Formula & Space group & System & measured & Functional & Result \\
\hline
Sr2GaAl2Ge & Pmm2 & -0.75% (100) biaxial strain & - & PET-OMat-S (machine-learned potential) & atomic volume 26 Å^3/atom \\
Ni3Cu3Sn2 & Pm & +1.5% (001) biaxial strain & - & PBE & maximum distance from Sn to its first-shell neighbors 2.817 Å; εzz (z normal to the (001) plane) -1.502 % \\
Sb2Te3 & - & 2D form, +2% in-plane uniaxial strain perpendicular to the shortest lattice vector & - & PET-OMAD-S (machine-learned potential) & strain-induced change in total energy 0.649 meV per atom; in-plane uniaxial stress (+ tensile, − compressive) 0.234 N/m \\
Sr2ZrPbO6 & P4/mmm & on the lattice of Ba2ZrPbO6 & - & HSE06@PBE & computed smallest direct gap 3.627 eV \\
CaZrO3 & Cm & -2.4% (010) biaxial strain & unstrained CaZrO3 (Pm-3m): volume 12.99 Å³/atom (diffraction) & r2SCAN & atomic volume 13 Å^3/atom \\
Ta5CrC3N3 & Imm2 & - & - & AM05 & average DOS within approximately ±0.4 eV of the Fermi level 0.284 states/eV per atom \\
NiCoAl & F-43m & -2.25% (001) biaxial strain & - & PBE & crystal density 5.869 g/cm3; mean nearest-neighbour distance 2.370 Å; shortest center-to-vertex distance in the Ni coordination polyhedron 2.370 Å; maximum distance from Ni to its first-shell neighbors 2.370 Å; εzz (z normal to the (001) plane) 3.406 % \\
MoTiSi2 & R-3m & - & - & PET-OMat-S (machine-learned potential) & incompressibility 129 GPa \\
TaP & Fm-3m & - & - & PBEsol & formation enthalpy -0.5 eV/atom \\
InAl2BP4 & P3m1 & - & - & PET-OMat-S (machine-learned potential) & formation enthalpy -0.2 eV/atom \\
HfGeO4 & P4/mmm & - & HfGeO4 (I41/a): volume 10.34 Å³/atom (diffraction) & PBEsol & atomic volume 10 Å^3/atom \\
Rh & Fm-3m & - & bulk modulus 276 GPa (fcc) & GFN1-xTB (tight binding) & incompressibility 193 GPa \\